Computed values

Crystal & Symmetry & Case & Theory & Remark & Result & experiment \\
\hline
Sb2Se3 & Fdd2 & - & HSE06 & doubtful: two programs disagree under PBEsol & c lattice constant 7.577 angstrom & - \\
NaLiIn$_{2}$Te$_{4}$ & I$\bar{4}$, tetragonal & - & PET-OMAD-S+D3(BJ) (machine-learned potential) & - & formation energy per atom -0.46 eV per atom & - \\
LiAg$_{2}$Cu$_{2}$ & Cmcm, orthorhombic & - & r2SCAN+SOC & doubtful: it includes the strain energy of another functional's geometry & alloy formation enthalpy from the I4/mmm parent compounds Ag$_{3}$Cu$_{2}$ and Li$_{3}$Cu$_{2}$ -81.51 meV/atom & - \\
CaCuNiP$_{2}$ & I$\bar{4}$m2, tetragonal & - & r2SCAN & - & density of states N(E) averaged over approximately E$_{F}$ ± 0.2 eV 0.254 states/eV per atom; directionally averaged bare plasma frequency 4.323 eV; basal-plane Drude plasma energy ħω_p 4.284 eV; bare c-axis plasma frequency ω$_{p}$,c 4.400 eV; directionally averaged resistivity–mean free path product 17.15 10⁻¹⁶ Ω m²; product of resistivity and electron mean free path in the ab plane 17.89 10⁻¹⁶ Ω m² & - \\
In$_{4}$AlGaP$_{4}$Sb$_{2}$ & P1, triclinic & - & r2SCAN & - & softest optical mode frequency at q = 0 (negative if unstable) 48.54 cm-1 & - \\
RbFeSe$_{2}$ & C2/c, monoclinic & - & PBEsol & - & calculated band-gap energy 0.34 eV & - \\
rhombohedral ordered HgS$_{0.2}$Se$_{0.2}$Te$_{0.6}$ & R3m & uniaxial strain ∥ [0001]: -2% & PBEsol & - & volume per atom 31.2 Å3/atom & - \\
orthorhombic BeSiN2 & Pna21 & at 10 GPa & PET-OMat-S (machine-learned potential) & - & volume per atom 8.2 Å3/atom & BeSiN2 (Pna21) at ambient pressure: volume 8.36 Å³/atom (diffraction) \\
Hf2SnO6 & P-31m & - & DD-r2SCANH+SOC & - & calculated band-gap energy 5.22 eV & - \\
Ni$_{2}$CuIn & P4/mmm, tetragonal & - & SevenNet-l3i5 (machine-learned potential) & - & softest optical mode frequency at q = 0 (negative if unstable) 123.7 cm-1 & - \\
chalcopyrite CuBSe$_{2}$ & - & under biaxial strain of -3% in the (100) plane & PET-OMat-S (machine-learned potential) & - & softest optical mode frequency at q = 0 (negative if unstable) 55.35 cm-1 & - \\
CrVO4-type InVO$_{4}$ & - & under biaxial strain of -0.75% in the (100) plane & PBEsol & - & softest optical mode frequency at q = 0 (negative if unstable) 100.9 cm-1; average high-frequency dielectric constant 4.183; n$_{∞}$ (orientational average) 2.045 & - \\
Cs$_{2}$AuCuSe$_{2}$ & C2/m, monoclinic & - & DD-r2SCANH & - & calculated band-gap energy 3.25 eV & - \\
Pb$_{5}$SnTe$_{6}$ & P$\bar{3}$m1, trigonal & - & PET-MAD-S 1.6 (machine-learned potential) & without LO-TO splitting & maximum zone-center phonon frequency (no LO-TO splitting) 129 cm-1 & - \\
InAl2Se3 & C2/m & - & r2SCAN+D4 & - & orientationally averaged effective hole mass (harmonic average) 0.945 m_0 & - \\
Na$_{2}$CaGeCl$_{6}$ & R3, rhombohedral & under biaxial strain of -0.75% in the (0001) plane & PET-OMAD-S (machine-learned potential) & - & volume per atom 25.2 Å3/atom & - \\
InGa$_{2}$Al$_{3}$Sb$_{6}$ & Pmm2, orthorhombic & - & PET-OMAD-S (machine-learned potential) & - & formation energy per atom -0.11 eV per atom & - \\
Rb$_{2}$NaRhI$_{2}$Br$_{4}$ & C2/m, monoclinic & - & PBEsol & - & bulk elastic modulus 10 GPa & - \\
KPH2 & Imm2 & - & PET-MAD-S 1.6 (machine-learned potential) & - & volume per atom 20.2 Å3/atom & - \\
ordered Zr$_{2}$As$_{0.25}$P$_{0.75}$ & I4mm, tetragonal & - & MACE-MPA-0 (machine-learned potential) & - & formation energy per atom -0.97 eV per atom & - \\
YLuBiO$_{2}$ & I4mm, tetragonal & - & PBEsol & - & volume per atom 19.1 Å3/atom & - \\
ordered Cd$_{0.6}$Zn$_{0.4}$Te & Imm2, orthorhombic & - & PET-OMat-S+D3(BJ) (machine-learned potential) & - & volume per atom 31.9 Å3/atom & - \\
ordered GaAs$_{0.2}$Sb$_{0.8}$ & I$\bar{4}$m2, tetragonal & - & r2SCAN & - & volume per atom 27.6 Å3/atom & - \\
Li$_{2}$O & Fm$\bar{3}$m, cubic & +6.75% shear, axes [001] and [110] & LDA & - & low-frequency dielectric constant 7.0 & unstrained Li2O (Fm-3m): static permittivity 6 (at 7-15 GHz, before irradiation, microwave cavity perturbation) \\